DFT results

Calculations on ordered Hf₀.₅Ti₀.₅Ir₂Zn [#119] ((001)-plane biaxial strain: -1.6%) with r2SCAN yield a strain perpendicular to the (001) plane of 3.009 %.
With r2SCAN, we obtain for Li3MgRu4Zn4 [Cm] an E_f of 0.02 eV per atom.
Calculations on ordered Al₀.₅Ga₀.₅N [#156] (uniaxially strained by +1.2% along [112̄0]) with SCAN0 yield a computed electronic band gap of 4.70 eV.
With r2SCAN, we obtain for Co₈Ru [#139] (remark: doubtful: two programs disagree under PBEsol) a DOS near EF (about ±0.2 eV) of 0.678 states/eV per atom and a spin polarization P close to the Fermi level of -52.67 %.
With HSE06+BSE, we obtain for zirconium molybdate [#164] (at 3 GPa) a binding energy of the lowest Q = 0 exciton of 0.939 eV, a lowest optically allowed excitonic transition energy of 3.685 eV and a n_BSE(589 nm) of 2.322.
With LDA, we obtain for BrFO₂ [#9] a computed electronic band gap of 3.10 eV.
Calculations on Au₃Cu₂La₂ [#12] with PBEsol yield a DOS near EF (about ±0.2 eV) of 0.603 states/eV per atom.
With PBEsol, we obtain for lead telluride [#194] (uniaxially strained by -2% along [0001]) a reflectance at 589 nm of 63.07 %, a refractive index at 589 nm of 4.851, an Im(ñ) at 589 nm of 4.279, a refractive index at 193 nm of 0.531 and an Im(ñ) at 193 nm of 1.933. In the lab, unstrained PbTe (Fm-3m) shows a refractive index of 5.7 (infrared).
With vdW-DF2, we obtain for AlFe₂Ti [#123] ((100)-plane biaxial strain: -2.25%) a wavenumber of the lowest-lying optical phonon at the Brillouin zone centre (negative if imaginary) of 185.8 cm^-1.
With r²SCAN+D3(BJ), we obtain for ordered In₀.₅Ga₀.₅S₀.₅Se₀.₅ [#186] a CBM effective mass of 0.17 mₑ.
Calculations on Ag₃AlGa₂S₆ [#159] (uniaxially strained by +2.4% along [112̄0]) with PET-OMat-S (machine-learned potential) yield an energy difference ΔE with respect to the unstrained lattice of -1.900 meV per atom and a tension-positive uniaxial stress of -0.785 GPa.
Calculations on Pt₃V₂ [#71] (at 4.5 GPa) with SCAN yield a DOS near EF (about ±0.2 eV) of 0.759 states/eV per atom.
Calculations on Ni2CuSn [P4/mmm] (on the lattice of Pd2CuSn) with r²SCAN+rVV10 yield a net magnetization of 0.00 μ_B/atom.
With LDA, we obtain for BaHfO₈Sb₂ [#164] a computed electronic band gap of 2.40 eV.
Calculations on BaGaPd₂ [#166] ((0001)-plane biaxial strain: -1.5%) with MACE-MPA-0 (machine-learned potential) yield an energy difference ΔE with respect to the unstrained lattice of 4.200 meV per atom and an average in-plane stress (tensile positive) of -1.851 GPa.
With r2SCAN, we obtain for KOP₂RbSc₂ [#107] a calculated density of 3.031 g/cm3, an average nearest-neighbor distance ⟨dNN⟩ of 2.593 Å, an a of 4.329 Å, a c lattice constant of 17.10 Å and an average nearest-neighbor distance at the 4-coordinate P site of 2.764 Å.
With PBEsol, we obtain for parawollastonite-type cadmium metasilicate (uniaxially strained by -2% along [010]) a computed electronic band gap of 2.64 eV. Experiment gives unstrained CdSiO3 (P21/c) a band gap of 5.1 eV (powder, 10 K, synchrotron UV-VUV luminescence excitation edge).
Calculations on ordered Mg₀.₂₅Zn₀.₇₅Se [#156] with PBEsol yield a wavenumber of the lowest-lying optical phonon at the Brillouin zone centre (negative if imaginary) of 39.31 cm^-1, a ⟨ε∞⟩ of 6.635 and a zero-frequency electronic refractive index (directional average) of 2.576.
With mBEEF, we obtain for AgFe₂Ni₄Pt [#123] a DOS near EF (about ±0.2 eV) of 0.545 states/eV per atom, a spin polarization P close to the Fermi level of -52.10 % and a maximum atom-resolved spin moment of 3.269 μB.
With HSEsol, we obtain for AgAlTe2 [I-42d] (-1.5% biaxial strain in the (100) plane) a computed electronic band gap of 2.01 eV. Experiment gives unstrained AgAlTe2 (chalcopyrite, I-42d) a band gap of 2.35 eV.
Calculations on ordered In₀.₈Ga₀.₂As₀.₆Sb₀.₄ [#44] ((010)-plane biaxial strain: +2.25%) with PBEsol yield an atomic volume of 24.4 Å^3/atom.
With PET-OMat-S (machine-learned potential), we obtain for Fe5Pt4Mn [P4/mmm] a C44 of 113.9 GPa, a Poisson's ratio from the Hill-averaged bulk and shear moduli of -0.049, a longitudinal sound speed in the polycrystalline material of 3.559 km s⁻¹, a polycrystalline transverse sound velocity of 2.575 km s⁻¹ and an elastic-constant Debye temperature TD of 348.3 K.
With PBEsol, we obtain for scheelite-type yttrium orthovanadate an E_f of -3.09 eV per atom.
Calculations on manganese telluride [#87] with PBEsol+DMFT yield a highest long-lived on-site d-electron moment in the paramagnetic (PM) phase of 4.082 μB and a largest instantaneous d-electron local moment of 4.155 μB.